DFT results

DD-r²SCANH+SOC gives Ba3Y4O9 (R3, #146) a theoretical Eg of 6.0 eV. Experiment gives it a band gap of 5.59 eV (powder, diffuse reflectance).
MS0 predicts that HfOSe (P4/nmm) has a theoretical Eg of 1.2 eV.
WC gives CaIr2SiGe (I4mm) (+1% biaxial strain in the (100) plane) a theoretical Eg of 0.0 eV.
HSE06 gives ZrMg2Ga (I4/mmm, #139) (using the ZrIn2Ga cell parameters) a theoretical Eg of 0.0 eV.
PBEsol gives Hg2Zn3Se4Te (R3m, #160) (-0.5% isotropic strain within the (0001) plane) a theoretical Eg of 0.0 eV.
HSE06 gives LaAu2Si2 (Fmmm) a theoretical Eg of 0.0 eV.
HSE06 gives BaCuZnGa2 (I-4m2, #119) a theoretical Eg of 0.0 eV.
PBEsol gives LaYTl2S4 (P2/m, #10) (+0.8% isotropic strain within the (001) plane) a theoretical Eg of 1.5 eV.